First-principles data

formula  space group  system  theory  remark  result  lab value
PtPdSi2  Pmc21  +1.2% biaxial strain in the (010) plane  SevenNet-0 (machine-learned potential)  -  energy relative to the unstrained cell 1.476 meV/atom; mean in-plane stress, positive in tension 1.272 GPa  -
BeBrCl  Ima2  +1% uniaxial strain along [001]  PBE+D3(BJ)  -  volume 24.5 Å³ per atom  -
Ag2HN  R3m  -  DFT (LDA)  doubtful: it includes the strain energy of another functional's geometry  energy of formation 0.57 eV per atom  -
Ga3P2As  P3m1  -  DFT-PBEsol  doubtful  mean electron mass 0.09 electron masses  -
NiCu7  Fm-3m  -1% biaxial strain in the (001) plane  DFT-PBEsol  -  volume 11.1 Å³ per atom  -
W2CrO9  P4/mmm  on the lattice of W2MoO9  DFT-PBEsol  -  calculated band gap 0.00 eV  -
CO2  P6222  -  MACE-MPA-0+D3(BJ) (machine-learned potential)  -  volume 8.6 Å³ per atom  CO2 (Pa-3): volume 14.82 Å³/atom (150 K, diffraction)
ordered Hf0.25Zr0.75O2  Pmm2  -  MACE-MPA-0 (machine-learned potential)  -  volume 11.7 Å³ per atom  -
ordered Sn0.25Si0.75O2  Pmmm  +2% biaxial strain in the (001) plane  DFT-PBEsol  doubtful  energy relative to the unstrained cell 15.65 meV/atom  -
Cd2ZnSeTe2  Imm2  +4.5% shear strain between [010] and [001]  DFT-PBE  -  mean electron mass 0.06 electron masses  -
ZnCd5Te6  P31m  -  DFT-PBE  doubtful: it includes the strain energy of another functional's geometry  energy of formation -0.39 eV per atom  -
tetragonal EuVO4  I41/amd  -  DFT-PBEsol  doubtful  density of states within about 0.4 eV of the Fermi level 0.829 states/eV per atom; spin polarisation near the Fermi level 99.93 %  -
SiGe  Pmma  -  DFT-PBE  -  calculated smallest direct gap 0.600 eV  -
LaNi2GaSi  I4mm  -  PET-OMat-S (machine-learned potential)  -  energy of formation -0.66 eV per atom  -
NiAs-type MnSe  -  -  DFT-HSE06  -  calculated smallest direct gap 2.507 eV; largest spin moment on one atom 4.401 μB  MnSe (F-43m): band gap 3.4 eV (film)
LaPd2  P6/mmm  +1% biaxial strain in the (0001) plane  DFT-PBEsol  -  density of states within about 0.2 eV of the Fermi level 0.592 states/eV per atom; mean Fermi velocity 4.199 10⁵ m/s; energy relative to the unstrained cell 2.134 meV/atom; mean in-plane stress, positive in tension 1.768 GPa  -